DFT results

Q: What does DD-r2SCANH give for KAgZn3O4 in Cm (+2.4% biaxial strain in the (010) plane)?
A: The calculated smallest valence-to-conduction band gap at the same k-point is 2.304 eV.

Task: estimate the PET-MAD-S 1.6 (machine-learned potential) result for Mg2LaCuP3 in P6_3/mmc.
Answer: lowest zone-centre optic mode frequency (negative when imaginary) 24.71 cm^-1

Task: estimate the r2SCAN+D3(BJ)-ATM result for Ga2AlNAs2 in Cm.
Answer: volume per atom 18.7 Å³ per atom

Q: What does HSE06 give for HfTiAu2 in P4mm (remark: doubtful: it includes the strain energy of another functional's geometry)?
A: The ΔHf is -0.49 eV/atom.

Q: What does PBEsol give for L12 Pt3Al (-2.25% uniaxial deformation along [111], cell otherwise fixed)?
A: The lowest zone-centre optic mode frequency (negative when imaginary) is 105.2 cm^-1.

Q: What does HSE06 give for Ta6Ge2P in P-62m (remark: doubtful: it includes the strain energy of another functional's geometry)?
A: The ΔHf is -0.54 eV/atom.

Q: What does PBEsol on HSE06 bands + SOC give for GaBNP in P3m1 (under an applied pressure of 2 GPa)?
A: The directionally averaged electron mobility at 300 K is 1086 cm2/V·s, the 300 K electron mobility parallel to the basal plane is 939.3 cm2/V·s, the μe,∥c (300 K) is 1379 cm2/V·s, the hole mobility at 300 K averaged over x, y and z is 218.2 cm2/V·s, the μh,ab (300 K) is 285.6 cm2/V·s and the hole mobility parallel to c at T = 300 K is 83.62 cm2/V·s.

Q: What does PBEsol give for Mg5S4Se in C2/m (remark: without LO-TO splitting)?
A: The top zone-centre optical mode is 313 cm^-1.

Task: estimate the HSE06 result for SnGe3Si6 in Imm2.
Answer: calculated band gap Eg 0.64 eV

Q: What does r²SCAN give for YNi2 in Fd-3m (parent lattice: CmNi2)?
A: The lowest zone-centre optic mode frequency (negative when imaginary) is 127.2 cm^-1.

Task: estimate the PBE0-1/3 result for CaPbTeBr2 in P2/m (remark: doubtful: it includes the strain energy of another functional's geometry).
Answer: energy relative to the composition-weighted average of Pb2TeBr2 and Ca2TeBr2 in their R-3m forms -5.909 meV per atom

Task: estimate the r²SCAN result for Zr2SnPtS8 in P3m1.
Answer: electron effective mass 0.63 mₑ

Q: What does PET-OMat-S (machine-learned potential) give for Sr4Mg2Sb3As in Cm?
A: The transverse elastic wave velocity in the polycrystal is 2.190 km s⁻¹ and the elastic-constant Debye temperature TD is 224.7 K.

Q: What does HSE06 give for La4Ag3Zn in P4/mmm (under an applied pressure of 8 GPa)?
A: The DOS near EF (about ±0.2 eV) is 0.709 states/eV per atom.

Task: estimate the vdW-DF3-opt1 result for GaAlNAs in P-4m2.
Answer: ΔHf -0.45 eV/atom

Q: What does LAK give for Cu2SnTe3 in Imm2 (-1.6% biaxial strain in the (001) plane)?
A: The DOS near EF (about ±0.2 eV) is 0.064 states/eV per atom.

Q: What does PET-OMAD-S (machine-learned potential) give for LaMo2Ga2C in P4/mmm?
A: The Hill-averaged shear modulus GH is 72.31 GPa, the Young's modulus E in the Hill approximation is 186.1 GPa, the C11 is 309.5 GPa, the C12 is 96.71 GPa, the C13 is 77.73 GPa and the C33 is 210.7 GPa.

Q: What does HSE06 give for Hf3Sc3Ru4Ga2 in I4/mmm?
A: The compression modulus is 151 GPa.

Q: What does r²SCAN give for Rb2AcLaSe4 in P2/m (on the lattice of K2AcLaSe4)?
A: The static dielectric constant is 10.6.

Q: What does HSE06 give for NaLi2AuI4 in I-42m (at the lattice parameters of NaLi2AgI4)?
A: The calculated band gap Eg is 3.46 eV.

Q: What does MS1 give for SrAg2S2 in I4/mmm?
A: The calculated smallest valence-to-conduction band gap at the same k-point is 1.316 eV.

Q: What does PBEsol give for TiHfSb in I4/mmm (on the lattice of TiTaSb)?
A: The lowest zone-centre optic mode frequency (negative when imaginary) is 86.03 cm^-1.

Q: What does rVV10 give for MgV2F6 in C2/m (remark: not the ground state)?
A: The net spin moment is 0.67 μ_B/atom.

Task: estimate the LDA result for PbSi3CGe3 in Pmm2.
Answer: ΔHf 0.30 eV/atom

Task: estimate the LAK result for AuSn in Cmcm (remark: doubtful: it includes the strain energy of another functional's geometry).
Answer: total energy with respect to the P63/mmc structure 41.12 meV per atom

Task: estimate the HSE06 result for TaCo2Al in Fm-3m (-2.25% equibiaxial strain in (001)).
Answer: calculated band gap Eg 0.00 eV

Task: estimate the HSE06+D3 result for PNO2F6 in Cmmm (under an applied pressure of 1 GPa).
Answer: a-axis lattice constant 6.446 Å, c 5.232 Å, mass density 2.740 g cm⁻³, mean nearest-neighbour distance 1.463 Å, shortest center-to-vertex distance in the P coordination polyhedron 1.601 Å and distance from phosphorus to the furthest atom in its first coordination sphere 1.616 Å

As measured, In2O3 (R-3c) has a volume of 12.61 Å³/atom (diffraction).
Task: estimate the mBEEF result for In2O3 in P6_3/mmc.
Answer: volume per atom 13.6 Å³ per atom

Task: estimate the SevenNet-l3i5 (machine-learned potential) result for Ba2Zn3Ag in R-3m.
Answer: lowest zone-centre optic mode frequency (negative when imaginary) -62.26 cm^-1

Task: estimate the vdW-DF2 result for TiMoSi2C4 in P3m1 (under an applied pressure of 16 GPa).
Answer: DOS near EF (about ±0.2 eV) 0.241 states/eV per atom

Task: estimate the PBEsol result for Na2Bi2O2SSe in P4mm (under uniaxial strain of -1.5% in the [001] direction) (remark: doubtful).
Answer: average ε∞ 8.417 and n_avg (long-wavelength limit, mean over directions) 2.901

Q: What does PET-OMat-S (machine-learned potential) give for Zn3GeAl in P6_3mc?
A: The ΔHf is 0.09 eV/atom.